- cooperite (PtS): r2SCAN high-frequency dielectric constant 12.81, minimum optical vibrational frequency 109 cm⁻¹, highest optical phonon frequency for q → 0 including the nonanalytic term 474 cm⁻¹, refractive index for light polarised along the slowest principal axis 4.05, average Born effective charge of Pt -0.56 e
- LiScSi2O6 pyroxene (space group C2/c, monoclinic): HSE06 high-frequency dielectric constant 2.85, frequency of the lowest Γ-point optical mode 94 cm⁻¹, highest optical phonon frequency for q → 0 including the nonanalytic term 1175 cm⁻¹
- VO(PO4) (space group P4/n, tetragonal): r2SCAN high-frequency dielectric constant 4.25, frequency of the lowest Γ-point optical mode 125 cm⁻¹, highest optical phonon frequency for q → 0 including the nonanalytic term 1223 cm⁻¹
- Pb2ZrTiO6 (space group P4mm, tetragonal): r2SCANh high-frequency dielectric constant 5.47, frequency of the lowest Γ-point optical mode 44 cm⁻¹, highest optical phonon frequency for q → 0 including the nonanalytic term 827 cm⁻¹ [observed: PbZr0.5Ti0.5O3 (perovskite, P4mm): electronic permittivity 5.64 (film, spectroscopic ellipsometry)]
- GdGa3(BO3)4 (space group R32, rhombohedral): HSE06, on the structure from r2SCAN high-frequency dielectric constant 3.25
- RaGe7N10 (space group Pc, monoclinic): r2SCAN high-frequency dielectric constant 4.75, frequency of the lowest Γ-point optical mode 35 cm⁻¹, highest optical phonon frequency for q → 0 including the nonanalytic term 996 cm⁻¹, mean polar phonon frequency 60 cm⁻¹
- SrCa3Mg4Si8O24 (space group P2, monoclinic): r2SCAN high-frequency dielectric constant 2.87
- SrMg2N2 (space group P-3m1): r2SCANh high-frequency dielectric constant 5.08, frequency of the lowest Γ-point optical mode 142 cm⁻¹, highest optical phonon frequency for q → 0 including the nonanalytic term 616 cm⁻¹
- rock-salt BaO: r2SCAN0 high-frequency dielectric constant 3.52, frequency of the lowest Γ-point optical mode 119 cm⁻¹, highest optical phonon frequency for q → 0 including the nonanalytic term 422 cm⁻¹ [observed: electronic permittivity 4 (298 K)]
- MgCd2Se3 (space group Imm2, orthorhombic): r2SCAN high-frequency dielectric constant 5.54, frequency of the lowest Γ-point optical mode 44 cm⁻¹, phonon ω_max 305 cm⁻¹
- Li7W5O16 (space group Cm, monoclinic): HSE06, on the structure from r2SCAN+U+rVV10 high-frequency dielectric constant 4.39
- CuV2O6 (space group P-1, triclinic): HSE06, on the structure from r2SCAN+U high-frequency dielectric constant 4.51
- Ti2Si2O7 (space group C2/m, monoclinic): HSE06, on the structure from r2SCAN high-frequency dielectric constant 3.40
- chalcopyrite ZnSnP2 (space group I-42d): HSEsol high-frequency dielectric constant 9.73, frequency of the lowest Γ-point optical mode 86 cm⁻¹, highest optical phonon frequency for q → 0 including the nonanalytic term 374 cm⁻¹ [observed: electronic permittivity 8.08 (chalcopyrite, 300 K)]
- ZnInGaO4 (space group R3m, rhombohedral): r2SCAN high-frequency dielectric constant 4.09, frequency of the lowest Γ-point optical mode 90 cm⁻¹, highest optical phonon frequency for q → 0 including the nonanalytic term 660 cm⁻¹, mean polar phonon frequency 309 cm⁻¹ [observed: ZnInGaO4 (phase not stated): electronic permittivity 3.6]
- calcite-type ScBO3: r2SCANh high-frequency dielectric constant 3.44, frequency of the lowest Γ-point optical mode 192 cm⁻¹, highest optical phonon frequency for q → 0 including the nonanalytic term 1405 cm⁻¹
- Mg4CdTe5 (space group P3m1, trigonal): HSEsol high-frequency dielectric constant 5.36, frequency of the lowest Γ-point optical mode 14 cm⁻¹, highest optical phonon frequency for q → 0 including the nonanalytic term 288 cm⁻¹
- Li3PrS3 (space group R-3, rhombohedral): r2SCAN high-frequency dielectric constant 4.50, frequency of the lowest Γ-point optical mode 89 cm⁻¹, highest optical phonon frequency for q → 0 including the nonanalytic term 448 cm⁻¹, mean polar phonon frequency 188 cm⁻¹
- CdBe4Te5 (space group I-4, tetragonal): HSEsol high-frequency dielectric constant 7.05, frequency of the lowest Γ-point optical mode 75 cm⁻¹, highest optical phonon frequency for q → 0 including the nonanalytic term 499 cm⁻¹
- Ba3ZnTa2O9 (space group P-3m1, trigonal): r2SCAN high-frequency dielectric constant 4.46, frequency of the lowest Γ-point optical mode 94 cm⁻¹, highest optical phonon frequency for q → 0 including the nonanalytic term 811 cm⁻¹
- CrP3O9 (space group Cc, monoclinic): HSE06, on the structure from r2SCAN+U high-frequency dielectric constant 2.75
- Zr3GeO8 (space group I-42m, tetragonal): r2SCAN high-frequency dielectric constant 4.79, frequency of the lowest Γ-point optical mode 134 cm⁻¹, highest optical phonon frequency for q → 0 including the nonanalytic term 792 cm⁻¹, mean polar phonon frequency 196 cm⁻¹
- AgAl3As2Te2 (space group P-4m2, tetragonal): r2SCAN high-frequency dielectric constant 8.00, frequency of the lowest Γ-point optical mode 33 cm⁻¹, highest optical phonon frequency for q → 0 including the nonanalytic term 379 cm⁻¹
- Ag2BeSiS4 (space group I-4, tetragonal): r2SCANh high-frequency dielectric constant 5.54, frequency of the lowest Γ-point optical mode 41 cm⁻¹, highest optical phonon frequency for q → 0 including the nonanalytic term 578 cm⁻¹